According to MACE-MPA-0 (machine-learned potential), Na2Hf2O5 (C2/m) has a cell volume per atom of 17 A^3/atom.
According to r2SCAN, AuCuCoSn (P3m1) (at 5 GPa) has a cell volume per atom of 16 A^3/atom.
At the rSCAN level, B3N2P (I-4m2) (at 10 GPa) shows a cell volume per atom of 7 A^3/atom.
According to r2SCAN, La₂Pd₄PtAu₃Ag₂ (Pm, no. 6) has a cell volume per atom of 19 A^3/atom.
According to HISS, CaFeOS (P2₁, no. 4) (-1.2% biaxial strain parallel to (100)) has a cell volume per atom of 18 A^3/atom. In experiments on unstrained CaFeOS (P63mc), the volume is 17.29 Å³/atom (293 K, diffraction).
At the r2SCAN level, LaScPd₂ (P4/mmm, no. 123) shows a cell volume per atom of 21 A^3/atom.
At the r2SCAN level, hexagonal zinc monoselenide (+1% [11̄00] uniaxial strain) shows a cell volume per atom of 23 A^3/atom. When unstrained ZnSe (P63mc) is measured, the volume is 22.39 Å³/atom (diffraction).
At the PBEsol level, Rb₂TlInTe₂ (Pm, no. 6) shows a cell volume per atom of 41 A^3/atom.
At the optB88-vdW level, SrFe2C2 (I4/mmm) shows a cell volume per atom of 13 A^3/atom.
According to MACE-MPA-0 (machine-learned potential), SrAl2Te4 (I422) (-0.75% biaxial strain in the (001) plane) has a cell volume per atom of 34 A^3/atom.
At the r²SCAN+SOC level, ZrV₃ (Fm3̄m, no. 225) shows a cell volume per atom of 15 A^3/atom.
At the PBEsol level, germanium disulphide (Fdd2, no. 43) (-1.6% [010] uniaxial strain) shows a cell volume per atom of 27 A^3/atom. Experimentally, unstrained GeS2 (Fdd2) has a volume of 24.82 Å³/atom (diffraction).
At the r²SCAN+rVV10 level, Y₂Au₂Ga (Cmmm, no. 65) shows a cell volume per atom of 22 A^3/atom.
At the HSEsol level, HfPt₅ (Cmmm, no. 65) shows a cell volume per atom of 15 A^3/atom.
According to PBEsol, K₂S₂O₅ (P2₁/m, no. 11) has a cell volume per atom of 18 A^3/atom. As measured, it has a volume of 17.50 Å³/atom (diffraction).
At the HSEsol level, InGaB₂N₃Sb (Cm, no. 8) shows a cell volume per atom of 16 A^3/atom.
At the PBEsol level, Zn₆SeSTe₄ (I222, no. 23) (-2.4% biaxial strain parallel to (010)) shows a cell volume per atom of 22 A^3/atom.
At the r²SCAN+rVV10 level, MnBeZn₂O₄ (I4̄2m, no. 121) (-1.6% [110] uniaxial strain) shows a cell volume per atom of 10 A^3/atom.
At the PBEsol level, rock salt hafnium(III) nitride (-2.4% [111] uniaxial strain) shows a cell volume per atom of 11 A^3/atom. Measurements on unstrained HfN (Fm-3m) find a volume of 11.53 Å³/atom (diffraction).
According to r²SCAN+D3(BJ), CsCd₄P₂As (P4/mmm, no. 123) has a cell volume per atom of 26 A^3/atom.
According to vdW-DF-cx, SrV2PdSe8 (P-3) has a cell volume per atom of 25 A^3/atom.
At the r²SCAN-L level, Pb4HgS3Se2 (I4mm) shows a cell volume per atom of 27 A^3/atom.
At the PET-OMat-S+D3(BJ) (machine-learned potential) level, CdBe₃SeTe₃ (Amm2, no. 38) shows a cell volume per atom of 23 A^3/atom.
At the PET-OMat-S (machine-learned potential) level, calcium monotelluride (F4̄3m, no. 216) shows a cell volume per atom of 45 A^3/atom. In the lab, CaTe (Fm-3m) shows a volume of 31.93 Å³/atom (diffraction).
At the HSE06 level, Ni10SnSb (C2/m) shows a cell volume per atom of 12 A^3/atom.
At the PBEsol level, Sc₄Ti₂MgZnN₂ (I4/mmm, no. 139) shows a cell volume per atom of 16 A^3/atom.
At the mBEEF level, WCo5 (P-62m) shows a cell volume per atom of 11 A^3/atom.
According to HSE06, Pt6MgAl (Fm-3m) has a cell volume per atom of 15 A^3/atom.
At the CHGNet 0.3.0 (machine-learned potential) level, Ga₄BAs₅ (I4̄m2, no. 119) (+1% [100] uniaxial strain) shows a cell volume per atom of 21 A^3/atom.
At the r2SCAN level, Ruddlesden–Popper Sr3Ti2O7 (I4/mmm) (-1.6% biaxial strain in the (001) plane) shows a cell volume per atom of 13 A^3/atom. Experimentally, unstrained Sr3Ti2O7 (I4/mmm) has a volume of 12.92 Å³/atom (diffraction).
According to BEEF-vdW, CdSnZn₂Te₄ (I4̄, no. 82) has a cell volume per atom of 36 A^3/atom.
At the r2SCAN level, LaRuC₂ (Cmcm, no. 63) shows a cell volume per atom of 14 A^3/atom.